DFT results

Formula & Space group & Case & Theory & Calculated band gap E$_{g}$ [eV] & experiment \\
\hline
Mo2Se3Te & P3m1 & P3m1 order with 6% unlike pairs & HSE06@PBE & 1.13 & Mo2Se3Te (alloy, P63/mmc): optical gap = 1.42 eV (1 layer, photoluminescence peak) \\